Calculations on rhombohedral Ca3Li4O5 (#166) with r2SCAN yield a mean atomic volume of 11.0 Å³/atom. With r2SCAN, we obtain for orthorhombic Ti2ScLiO6 (#26) a mean atomic volume of 10.2 Å³/atom. Calculations on MnCrVO6 (P42nm) with r2SCAN+U yield a mean atomic volume of 9.6 Å³/atom. Calculations on hexagonal Al6Ca3LiO12 (#186) with r2SCAN yield a mean atomic volume of 17.1 Å³/atom. Calculations on triclinic BiCdSb (#1) with r2SCAN+rVV10 yield a mean atomic volume of 29.0 Å³/atom. With r2SCAN, we obtain for Ra2PbTiO6 (Fm-3m) a mean atomic volume of 14.6 Å³/atom. Calculations on trigonal Ag2Li4Te3 (#164) with r2SCAN+D4 yield a mean atomic volume of 23.3 Å³/atom. With r2SCAN, we obtain for tetragonal Lu5CN4 (#129) a mean atomic volume of 13.5 Å³/atom. Calculations on monoclinic Ga2PbO5 (#15) with HSE06 yield a mean atomic volume of 11.3 Å³/atom. Calculations on tetragonal WAl5GaBa4O16 (#119) with r2SCAN yield a mean atomic volume of 17.0 Å³/atom. Calculations on tetragonal NiMg15O16 (#123) with r2SCAN+U yield a mean atomic volume of 9.3 Å³/atom. Calculations on GaN (Pm-3n) with r2SCAN yield a mean atomic volume of 13.9 Å³/atom. As measured, GaN (P63mc) has a volume of 11.52 Å³/atom (diffraction). With r2SCAN, we obtain for hexagonal MnPo (#194) a mean atomic volume of 26.9 Å³/atom. Calculations on monoclinic TaTiPbTlS6 (#11) with r2SCAN yield a mean atomic volume of 22.9 Å³/atom. Calculations on SiP (P63/mmc) with HSE06+D3 yield a mean atomic volume of 19.3 Å³/atom. Experiment gives SiP (Cmc21) a volume of 20.64 Å³/atom (293 K, diffraction). Calculations on tetragonal BeB2S4 (#82) with r2SCAN yield a mean atomic volume of 14.1 Å³/atom.